Simulation summary

1. Ga$_3$Y$_2$ (space group Cmcm, orthorhombic): r²SCAN formation energy -0.77 eV/atom
2. PrSiB3 (space group I-4m2): PBE volume 13.3 Å³/atom
3. LuTeBr (space group Pmmn, orthorhombic): HSE06 calculated least direct gap 2.02 eV
4. PdNiK$_2$F$_6$ (space group R32, rhombohedral): r2SCAN+U calculated least direct gap 2.35 eV
5. V$_2$Sr$_7$O$_{11}$ (space group I4/mmm, tetragonal): r2SCAN+U formation energy -2.99 eV/atom
6. PaOF$_3$ (space group Cmcm, orthorhombic): r2SCAN+rVV10 bulk modulus 52 GPa
7. Si$_3$N$_4$ (space group Cmc2$_1$, orthorhombic): r²SCAN formation energy -0.86 eV/atom [measured: Si3N4 (β, P63): formation enthalpy -827.8 kJ/mol, or -1.226 eV/atom]
8. AlTlO$_2$ (space group Fd$\bar{3}$m, cubic): r²SCAN magnetic moment 0.00 μB/atom
9. α-MgSO$_4$: HSE06 calculated least direct gap 7.87 eV
10. ZnCuBS$_3$ (space group C222$_1$, orthorhombic): HSE06 calculated band gap 2.97 eV
11. FeLi$_2$SiO$_4$ (space group I2$_1$2$_1$2$_1$, orthorhombic): r2SCAN+U formation energy -2.47 eV/atom
12. Mn$_2$CdO$_4$ (space group I4$_1$/amd, tetragonal): r2SCAN+rVV10 calculated band gap 1.17 eV
13. Sn$_2$Ge$_5$Te$_2$I$_{10}$ (space group P$\bar{3}$m1, trigonal): r2SCAN+rVV10 formation energy -0.30 eV/atom
14. Bi2AlI5 (space group P21/m): r2SCAN+D4 magnetic moment 0.00 μB/atom
15. Sn$_3$Gd$_2$Ba$_2$Te$_8$ (space group P2, monoclinic): r2SCAN+rVV10 magnetic moment 0.00 μB/atom
16. Be$_4$OsCo (space group P321, trigonal): r²SCAN magnetic moment 0.09 μB/atom
17. Ho5Th3S6 (space group R-3m): r²SCAN bulk modulus 96 GPa
18. CoRb$_2$F$_4$ (space group I4/mmm, tetragonal): r2SCAN+U magnetic moment 0.00 μB/atom
19. Rh$_3$CaSi$_2$ (space group Imma, orthorhombic): r²SCAN volume 15.9 Å³/atom
20. GaNa$_3$B$_2$O$_6$ (space group P$\bar{1}$, triclinic): a learned potential, on a structure that the potential relaxed and DFT didn't volume by a learned potential, on a structure that it relaxed and DFT didn't 10.22 Å³ per atom, formation energy by a learned potential, on a structure that it relaxed and DFT didn't -2.375 eV per atom, energy above rivals by a learned potential, on a structure that it relaxed and DFT didn't 55 meV per atom
21. Ag$_3$FeC$_6$N$_6$ (space group P$\bar{3}$1m, trigonal): r²SCAN (remark: the magnetic order is undecided) magnetic moment 0.00 μB/atom
22. VGa$_2$La$_2$O$_7$Br (space group P4bm, tetragonal): r2SCAN+U magnetic moment 0.00 μB/atom
23. rhombohedral FeF3 (space group R-3c): r2SCANh volume 12.8 Å³/atom [measured: volume 12.98 Å³/atom (diffraction)]
24. MnCu$_2$O$_5$ (space group Cc, monoclinic): r2SCAN+U largest atomic moment 2.38 μB, magnetisation 0.00 T, lead of parallel spins over the best other order -39.6 meV per magnetic atom